When KCu3S2 (space group C2/m, #12) is calculated with vdW-DF2 (remark: it relaxed far from the starting structure), the volume is 20.9 Å³/atom. Measurements on it find a volume of 18.23 Å³/atom (diffraction).
We ran r²SCAN on palladium silicide (space group P-62m, #189) and found that its lattice constant a is 6.464 Å and its lattice constant c is 3.509 Å. As measured, Pd2Si (P-62m) has a = 6.49, c = 3.43 Å (C22).
We ran G0W0@PBE on orthorhombic perovskite samarium scandate (with r2SCAN cell and atomic positions) (remark: 4f levels left out) and found that its computed least direct gap is 6.83 eV. Measurements on SmScO3 (Pnma) find a band gap of 5.55 eV (film, ellipsometry).
When pyrite-type RhSe2 (space group Pa-3) (on the r2SCAN structure) is calculated with PBEsol with its own U and V, the computed band gap is 0.00 eV. As measured, RhSe2 (phase not stated) has an optical gap of 0.6 eV (298 K).
When YNiC2 (space group Amm2, #38) is calculated with r2SCAN+D3, the longitudinal speed of sound is 7.27 km/s, the transverse speed of sound is 4.26 km/s and the Debye temperature is 609 K. In experiments on YNiC2 (Cm), the Debye temperature is 582 K (calorimetric, relaxation calorimetry).
We ran SCAN on chalcopyrite cadmium tin arsenide and found that its lattice constant a is 6.127 Å and its lattice constant c is 12.026 Å. Experiment gives it a = 6.092 Å (chalcopyrite, X-ray diffraction).
We ran optB86b-vdW on olivine-type lithium nickel phosphate (remark: without LO-TO splitting) and found that its top optical phonon is 1076 cm-1.
We ran r²SCAN on columbite calcium metaniobate and found that its electronic permittivity is 4.37.
When Cs2Hg3I8 (space group Cm) is calculated with GGA-PBEsol, the volume is 44.6 Å³/atom. Experimentally, Cs2Hg3I8 (Cm) has a volume of 45.23 Å³/atom (294 K, diffraction).
When GaBr3 (space group P21/c) is calculated with HSE, the computed least direct gap is 4.84 eV.
When cadmoindite (cadmium indium sulfide) (with r2SCAN cell and atomic positions) is calculated with HSE, the computed least direct gap is 2.34 eV. In experiments on it, the smallest direct gap is 2.62 eV (300 K, absorption).
We ran HSE on delafossite LaCuO2 (space group R-3m, #166) and found that its computed band gap is 3.91 eV.